First-principles data

| Crystal | Symmetry | Method | Wavenumber of the most intense Raman band [cm⁻¹] | Area fraction of the most intense Raman line in per cent | Scattering efficiency of the strongest Raman-active phonon [×10⁻⁹ per cm per sr] | Raman efficiency (total) [×10⁻⁹ per cm per sr] | Average electronic contribution to the dielectric constant | observed |
|---|---|---|---|---|---|---|---|---|
| Cs3Lu2Cl9 | R-3c | r2SCAN+rVV10 and r2SCAN | 295 | 25 | 49 | 200 | 2.82 | - |
| Nb12MoO33 | P1 | r²SCAN | 575 | 15 | 830 | 5700 | 5.12 | - |
| alpha-HfW2O8 | - | r²SCAN | 1042 | 22 | 180 | 820 | 3.31 | - |
| SrLa5F17 | P1 | r²SCAN | 393 | 8 | 7.6 | 91 | 2.63 | - |
| Mg3Al14O24 | Cm | r²SCAN | 189 | 6 | 1.5 | 26 | 2.93 | - |
| calcite CaCO3 | R-3c | r²SCAN | 285 | 43 | 43 | 100 | 2.63 | electronic permittivity 2.63 (in the basal plane, infrared reflectance) |
| K2NiF4-type Ca2GeO4 | I4/mmm | r²SCAN | 626 | 76 | 66 | 87 | 3.68 | - |
| Ag2InBS4 | I-4 | r²SCAN | 289 | 44 | 3200 | 7100 | 6.83 | - |
| Cs2TeO3 | P321 | r2SCAN+rVV10 and r2SCAN | 767 | 42 | 140 | 330 | 2.88 | - |
| AgMg2GaTe4 | I-42m | r2SCAN+rVV10 and r2SCAN | 139 | 34 | 1800 | 5300 | 6.75 | - |
| alpha-Na2UO4 | - | r²SCAN | 703 | 36 | 420 | 1200 | 3.58 | - |
| Na5Pr4Ge4O16F | I-4 | r²SCAN | 796 | 17 | 48 | 290 | 3.19 | - |
| Dy2Ti2O7 | Fd-3m | r²SCAN | 313 | 62 | 630 | 1000 | 5.42 | electronic permittivity 5 (parameter of oscillator fit to infrared reflectivity) |
| CaLaAl3O7 | Cmm2 | r²SCAN | 604 | 21 | 25 | 120 | 3.13 | - |
| MgSnAsP | Cc | r2SCAN+rVV10 and r2SCAN | 201 | 23 | 1800 | 7900 | 8.82 | - |
| RbAs | P212121 | r2SCAN+rVV10 and r2SCAN | 87 | 16 | 360 | 2300 | 6.43 | - |